Computed values

Q: What does r²SCAN give for Bi2RhS4 (space group C2/m)?
A: The V/N is 23 A^3/atom.

Q: What does r²SCAN give for rhombohedral Rb₂RuOs₃O₁₂ (space group R3̄m)?
A: The V/N is 14 A^3/atom.

Q: What does r²SCAN give for VRuSi (space group Ima2)?
A: The V/N is 13 A^3/atom.

Q: What does r2SCAN+rVV10 give for triclinic CaAsSe₃ (space group P1)?
A: The V/N is 26 A^3/atom.

Task: estimate the r2SCAN+rVV10 result for AuAlS2 (space group C2/c).
Answer: V/N 25 A^3/atom

Task: estimate the r2SCAN+rVV10 result for triclinic CdIn₂Te₂Se₂ (space group P1).
Answer: V/N 32 A^3/atom

Q: What does r2SCAN+U give for orthorhombic PbZnNiO₄ (space group Imma)?
A: The V/N is 12 A^3/atom.

Q: What does r²SCAN give for rhombohedral Mo₂Mn₃Co (space group R3̄m)?
A: The V/N is 13 A^3/atom.

Q: What does r2SCAN+U+rVV10 give for monoclinic KAgMoBr₆ (space group C2/c)?
A: The V/N is 32 A^3/atom.

Q: What does r²SCAN give for Ca2AgZn (space group P21/m)?
A: The V/N is 27 A^3/atom.

Task: estimate the r²SCAN result for Mg2FeRh3 (space group P4/mmm).
Answer: V/N 14 A^3/atom

Q: What does r²SCAN give for orthorhombic CaAu₃Al₂ (space group Pnma)?
A: The V/N is 20 A^3/atom.

Q: What does r²SCAN give for SrFeGe (space group P4/nmm)?
A: The V/N is 23 A^3/atom.

Task: estimate the r2SCAN+U+rVV10 result for cubic Rb₂MnGeCl₆ (space group Fm3̄m).
Answer: V/N 27 A^3/atom

Task: estimate the r²SCAN result for orthorhombic BaAgSn₂ (space group Cmcm).
Answer: V/N 30 A^3/atom

Q: What does r²SCAN give for K2Fe2CrSe4 (space group C2/m)?
A: The V/N is 24 A^3/atom.

Task: estimate the r2SCAN+rVV10 result for triclinic C₂₂H₁₄Br₂O₂ (space group P1̄).
Answer: V/N 10 A^3/atom

Task: estimate the r2SCAN+rVV10 result for orthorhombic Fr₂BeTe₂ (space group Ibam).
Answer: V/N 41 A^3/atom

Task: estimate the r²SCAN result for tetragonal Ca₂CuZn₃Ge₄ (space group P4̄m2).
Answer: V/N 19 A^3/atom

Task: estimate the r²SCAN result for tetragonal TaPd₄Zn₅ (space group P4/mmm).
Answer: V/N 14 A^3/atom

Task: estimate the r²SCAN result for La2Rh3CuSn4 (space group P-4m2).
Answer: V/N 22 A^3/atom

Task: estimate the r2SCAN+U result for cubic Rb₂LaPuO₆ (space group Fm3̄m).
Answer: V/N 17 A^3/atom

Task: estimate the r2SCAN+rVV10 result for monoclinic C₃H₄KN₃O₄ (space group C2/m).
Answer: V/N 10 A^3/atom
As measured, it has a volume of 10.49 Å³/atom (150 K, diffraction).

Q: What does r²SCAN give for orthorhombic CaLaPtCu (space group Amm2)?
A: The V/N is 24 A^3/atom.